First-principles data

## (100) CrFe₅Ni₆ surface [C2/m, no. 12], 12.1 Å thin film
PBEsol results
remark: doubtful
surface energy: 2.49 J/m2

## Ca₂Cu₃Ge₄Zn [P4̄m2, no. 115]
r2SCAN results
near-Fermi-level density of states (DOS, window half-width ≈ 0.4 eV): 0.308 states/eV per atom

## In3GaSe2S2 [Cm], Bi substituting for Se (next to 1 Ga and 2 In), 1 in 6
r2SCAN+D3(BJ) results
total magnetization of the cell: 1 Bohr magnetons
largest local spin magnetic moment μ_spin: 0.270 Bohr magnetons

## Au₄CaPd₂ [I4/mmm, no. 139]
r2SCAN+SOC results
volume per atom: 18.4 Å^3/atom

## AlAs₇Ga₆ [R3, no. 146], neutral As vacancy (VAs) (site 3 of 3), 42-atom supercell, referenced to the pure elements
GAM results
remark: doubtful: it includes the strain energy of another functional's geometry
formation energy: 2.74 eV

## CdO₃Sn [Pnma, no. 62], Bi on the Sn site (BiSn), substitution level 1/8
HSE06 results
remark: doubtful
computed widest gap in the density of states around E_F: 1.642 eV
measured: undoped CdO3Sn (Pnma): band gap = 3.0 eV (powder)

## Al2PBi [I-42d]
PBEsol+D3(BJ) results
harmonic average of the effective mass of holes over crystal directions: 0.230 m_0

## Br₂Cl₂Re [Immm, no. 71], neutral Br self-interstitial (Brᵢ), 30-atom simulation cell
HSE06+D3(BJ) results
computed widest gap in the density of states around E_F: 1.249 eV
computed HOMO-LUMO energy gap ΔE_HL: 1.249 eV
total magnetization of the cell: 1 Bohr magnetons
largest local spin magnetic moment μ_spin: 1.367 Bohr magnetons

## AgBi₃Na₂S₈Zr [C2/m, no. 12]
HSE06 results
volume per atom: 24.3 Å^3/atom

## C₄Si₃Ti [P3m1, no. 156]
PBE0-1/3 results
computed widest gap in the density of states around E_F: 2.741 eV
computed HOMO-LUMO energy gap ΔE_HL: 2.741 eV

## HfPtNi4 [F-43m], Co substituting for Pt, 1 in 4
PBEsol+DMFT results
highest long-lived on-site d-electron moment in the paramagnetic (PM) phase: 1.614 Bohr magnetons
largest instantaneous d-electron local moment: 1.853 Bohr magnetons

## CsSnBi [P63mc], (10-10) surface, 7.9 Å film
N12 results
WF: 2.78 eV

## BaFMgP [P4/nmm, no. 129]
MS0 results
computed widest gap in the density of states around E_F: 2.283 eV
computed HOMO-LUMO energy gap ΔE_HL: 2.283 eV

## MoNi₃Ru₄ [Pmm2, no. 25]
r2SCAN results
near-Fermi-level density of states (DOS, window half-width ≈ 0.4 eV): 1.118 states/eV per atom
Voigt–Reuss–Hill shear modulus: 106.5 GPa
isotropic Young's modulus in the Voigt–Reuss–Hill (VRH) scheme: 283.6 GPa
Hill-averaged Poisson ratio: 0.331
longitudinal sound speed in the polycrystalline material: 6.180 km s⁻¹
transverse sound velocity v_t of the polycrystalline aggregate: 3.107 km s⁻¹

## Ba₂Ga₃Si [Fmmm, no. 69], In on the Si site (InSi), substitution level 1/4
PBEsol results
substitution energy E_sub: 0.42 eV

## Ni₂Si₄Zr₃ [C2/m, no. 12], neutral Zr vacancy (VZr) (12-fold site), 27-atom simulation cell
r2SCAN results
near-Fermi-level density of states (DOS, window half-width ≈ 0.4 eV): 0.464 states/eV per atom

## CaCu9Cd2, (100) film, about 8 Å thick, with Hg for the outermost Cd
r2SCAN results
WF: 4.49 eV

## CY₅ [R3̄m, no. 166]
r2SCAN+D3(BJ)+SOC results
near-Fermi-level density of states (DOS, window half-width ≈ 0.4 eV): 1.149 states/eV per atom

## BaPd8P2 [C2/m]
EV93 results
near-Fermi-level density of states (DOS, window half-width ≈ 0.4 eV): 0.433 states/eV per atom

## PbSeSn₄Te₄ [I4/mmm, no. 139]
r2SCAN results
heat of formation: -0.34 eV/atom

## BaIn₆Ir₄ [I4̄2m, no. 121]
PBEsol results
C33: 163.8 GPa
C44: 39.67 GPa
Hill-averaged Poisson ratio: 0.363
longitudinal sound speed in the polycrystalline material: 3.785 km s⁻¹
transverse sound velocity v_t of the polycrystalline aggregate: 1.754 km s⁻¹
Debye temperature Θ_D from the average sound velocity: 209.7 K

## GeMo₃Si₅ [Imm2, no. 44]
v2-sregTM results
near-Fermi-level density of states (DOS, window half-width ≈ 0.2 eV): 0.080 states/eV per atom

## Ca₂O₄Sn [Pbam, no. 55]
GAM results
remark: doubtful: it includes the strain energy of another functional's geometry
heat of formation: -2.20 eV/atom

## Al₈Mo₂Ti [Cm, no. 8], Mg on the Ti site (MgTi), substitution level 1/5
PET-MAD-S 1.6 (machine-learned potential) results
substitution energy E_sub: 1.44 eV

## HfInPd₂ [P4/mmm, no. 123], neutral Hf antisite on the In site (HfIn), 32-atom simulation cell
PBEsol results
near-Fermi-level density of states (DOS, window half-width ≈ 0.4 eV): 0.510 states/eV per atom

## ordered Ga₀.₇₅Al₀.₂₅As₀.₇₅Sb₀.₂₅ [R3m, no. 160], neutral Al vacancy (VAl) (next to 1 As and 3 Sb), 48-atom simulation cell
r2SCAN results
average nearest-neighbor outward relaxation at the defect site: -0.335 Å
maximum host-atom displacement: 0.395 Å

## Co₃Si [P6₃/mmc, no. 194], W on the Co site (WCo), substitution level 1/18
r2SCAN results
lattice constant a: 4.946 Å
cell length c: 3.950 Å
⟨d⟩ from the doped site to its 12 NNs: 2.506 Å
per-atom volume change ΔV/V_0: 3.131 %

## MgO₃Si post-perovskite
HSE06 results
lattice constant a: 2.679 Å
b lattice parameter: 9.081 Å
cell length c: 6.641 Å

## AuPd₂ [I4/mmm, no. 139], Zr on the Au site (ZrAu), substitution level 1/9
PBEsol results
near-Fermi-level density of states (DOS, window half-width ≈ 0.4 eV): 0.994 states/eV per atom

## Cu₃GaGe₄Y₂ [P4̄m2, no. 115], neutral Ge vacancy (VGe) (site 2 of 3), 30-atom supercell, referenced to the pure elements
BEEF-vdW results
remark: doubtful: it includes the strain energy of another functional's geometry
formation energy: 0.43 eV

## CaGa₂Mg [Fm3̄m, no. 225], Zn on the Mg site (ZnMg), substitution level 1/8
r2SCAN results
computed HOMO-LUMO energy gap ΔE_HL: 0.000 eV

## (100) AuCaIn surface [Pnma, no. 62], 14.6 Å thin film
HSE06 results
near-Fermi-level density of states (DOS, window half-width ≈ 0.2 eV): 0.400 states/eV per atom